First-principles data

α-Cs₃Sb₂Cl₉ [No. 150]
functional: PBE0@PBE
computed min. direct gap: 3.625 eV
lab value: Cs3Sb2Cl9 (orthorhombic beta phase, Pnma): optical gap = 2.86 eV (UV-vis absorption)

AlGaPAs [No. 26], pressurized to 0.5 GPa
functional: PBE+D3(BJ)
computed energy band gap: 1.16 eV

ZrTi3Si3Ge [Pm], -3% biaxial strain in the (001) plane
functional: GGA-PBEsol
volume per atom: 15.0 Å³ per atom

Sn₃Sb₄ [No. 176]
functional: PET-MAD-S 1.6 (machine-learned potential)
remark: without LO-TO splitting
highest-frequency Γ mode without LO–TO splitting: 180 cm^-1

SiO₂ [No. 179], ε_[0001] = +1.5%, uniaxial
functional: non-SCC DFTB (tight binding)
volume per atom: 17.3 Å³ per atom
lab value: unstrained SiO2 (P3221): volume = 12.56 Å³/atom (298 K, diffraction)

ScAgTe2 [R3m]
functional: GGA-PBEsol
formation energy: -0.77 eV/atom

WHfO₄ [No. 13]
functional: MACE-MPA-0 (machine-learned potential)
remark: doubtful: it relaxed to a cell whose proportions differ from the given one's by over 8%
volume per atom: 12.5 Å³ per atom

TaMoIrCo5 [Amm2], +1% biaxial strain in the (001) plane
functional: SevenNet-0 (machine-learned potential)
volume per atom: 12.4 Å³ per atom

InGa₂As₂Bi [No. 156]
functional: PET-OMat-S (machine-learned potential)
minimum optical phonon frequency ω_min at the Γ point (imaginary modes negative): 28.55 cm^-1

CdZn3S3Se [R3m], -1.5% uniaxial strain along [0001]
functional: GGA-PBEsol
total energy per atom referenced to zero strain: 1.569 meV/atom
applied uniaxial stress (σ > 0 for tension): -1.439 GPa

MnFe₂ [No. 12]
functional: LDA
density of states within about 0.4 eV of the Fermi energy: 1.359 states/eV per atom
maximum atom-resolved spin moment: 1.019 μ_B

Zr₂Pt₂Te₃Se₅, 2D sheet
functional: HSE
remark: doubtful: the step to a band edge, which was taken from another method's bands, may not hold here
ionisation energy: 4.99 eV

GaAlO₃ [No. 8], ε_[001] = +3%, uniaxial
functional: rev-vdW-DF2
computed min. direct gap: 3.229 eV
lab value: GaAlO3 (alloy, R-3c): band gap = 6.45 eV (film, XPS energy-loss onset)

orthorhombic perovskite BaTiO₃, ε_[010] = +3%, uniaxial
functional: HSEsol
computed min. direct gap: 4.638 eV
lab value: unstrained BaTiO3 (tetragonal, P4mm): smallest direct gap = 3.05 eV (single crystal, 298 K, from k^2 extrapolation, optical absorption edge)

Sr₂SnNbO₆ [No. 25]
functional: SevenNet-0 (machine-learned potential)
remark: doubtful
formation energy: -2.50 eV/atom

InGa3Se3S [P3m1], -1.6% biaxial strain in the (0001) plane
functional: HSE06@PBE
computed min. direct gap: 1.798 eV

Sn₃S₂Se [No. 164]
functional: GGA-PBE
remark: without LO-TO splitting
highest-frequency Γ mode without LO–TO splitting: 218 cm^-1

Ge₃Si₂C₃ [No. 6], (100) plane strained biaxially by +2.4%, remaining dimensions unchanged
functional: GFN1-xTB (tight binding)
density of states within about 0.2 eV of the Fermi energy: 0.044 states/eV per atom
total energy per atom referenced to zero strain: 14.07 meV/atom
avg. in-plane stress (+ = tension): 6.032 GPa

TiSi₂C₃ [No. 186]
functional: HSE
computed energy band gap: 1.91 eV

KScHf₂O₆ [No. 123], constrained to the KScTi₂O₆ lattice
functional: GGA-PBE
average nearest-neighbor distance: 2.079 Å
mean distance d_avg of the 6 nearest atoms from the Hf site: 1.958 Å

NbMoN₂ [No. 174]
functional: PET-OMat-S (machine-learned potential)
minimum optical phonon frequency ω_min at the Γ point (imaginary modes negative): 142.5 cm^-1

Sc₃CoB₂C₂ [No. 44], (010) biaxial strain, ε = -1%
functional: GGA-PBEsol
density of states within about 0.2 eV of the Fermi energy: 0.642 states/eV per atom
total energy per atom referenced to zero strain: 1.889 meV/atom
avg. in-plane stress (+ = tension): -2.653 GPa

orthorhombic BaF2 [Pnma]
functional: LDA
harmonic average of the effective mass of holes over crystal directions: 2.304 m_0

BaCu₂O₂ [No. 141]
functional: SevenNet-l3i5 (machine-learned potential)
volume per atom: 17.0 Å³ per atom
lab value: volume = 16.48 Å³/atom (diffraction)